Computed values

PET-OMAD-S (machine-learned potential) run on Si3C2Ge (space group I-4m2), +0.8% uniaxial strain along [110] finished: volume per atom = 13.2 Å3/atom
GFN1-xTB (tight binding) run on ordered Si0.25Ge0.75 (space group P-4m2, no. 115), (001) in-plane biaxial strain of +2.4% finished: volume per atom = 24.3 Å3/atom
PET-MAD-S 1.6 (machine-learned potential) run on SrMgHfZrO6 (space group Pmm2, no. 25), P = 4 GPa finished: volume per atom = 13.8 Å3/atom
DFT-PBEsol run on corundum-type Mg4Ta2O9 (space group P-3c1, no. 165), (11-20) in-plane biaxial strain of -1.5% finished: volume per atom = 10.6 Å3/atom [experimental value: unstrained Mg4Ta2O9 (P-3c1): volume 10.82 Å³/atom (diffraction)]
PET-MAD-S 1.6 (machine-learned potential) run on cubic lead hafnate (space group Pm-3m, no. 221) finished: volume per atom = 14.1 Å3/atom [experimental value: PbHfO3 (Pbam): volume 14.10 Å³/atom (100 K, diffraction)]
DFT-r2SCAN run on ordered Hf0.2Zr0.8O2 (space group I4/m, no. 87), (100) in-plane biaxial strain of +1.5% finished: volume per atom = 11.2 Å3/atom
DFT-PBE run on AuCu3Sn4 (space group C2/m, no. 12) finished: volume per atom = 20.5 Å3/atom
DFT-r2SCAN run on RuNbO4 (space group Cmmm) finished: volume per atom = 11.3 Å3/atom
DFT-PBE run on TlInAsBr (space group Fmmm, no. 69) finished: volume per atom = 31.3 Å3/atom
DFT-r2SCAN run on Pb2HfTiO6 (space group Fm-3m, no. 225) finished: volume per atom = 13.0 Å3/atom
DFT-PBEsol run on Ti2WAl5 (space group Pmm2, no. 25) finished: volume per atom = 15.4 Å3/atom
PBEsol+D3(BJ) run on sphalerite (zinc sulfide), (110) in-plane biaxial strain of +1.5% finished: volume per atom = 19.4 Å3/atom [experimental value: unstrained ZnS (F-43m): volume 20.51 Å³/atom (diffraction)]